We ran DFT-PBE on the rhombohedral GaAlO3 (11-20) surface (R3c) (slab thickness = 9.9 Å) and found that its electron affinity is 4.93 eV. When Si_Al (next to 1 Bi and 3 Sb) in orthorhombic Al3GaSb3Bi (Pmm2) (sublattice concentration 1/12) is calculated with DFT-PBEsol (remark: doubtful), the substitution energy is 1.03 eV. We ran DFT-PBE on cubic NaCuZn2H6 (Fm-3m) (remark: doubtful: the cell and its end members may not have kept one structure) and found that its energy of mixing from NaZnH3 and CuZnH3 in the Pm-3m structure is 4.928 meV/atom. When V_Se^{×} in 2H-WSe2 (cell size N_atoms = 24) is calculated with r2SCAN+rVV10, the computed widest gap near the Fermi level is 0.623 eV and the computed gap between filled and empty levels is 0.623 eV. Experimentally, undoped WSe2 (2H, P63/mmc) has a band gap of 1.3 eV (time-resolved ARPES).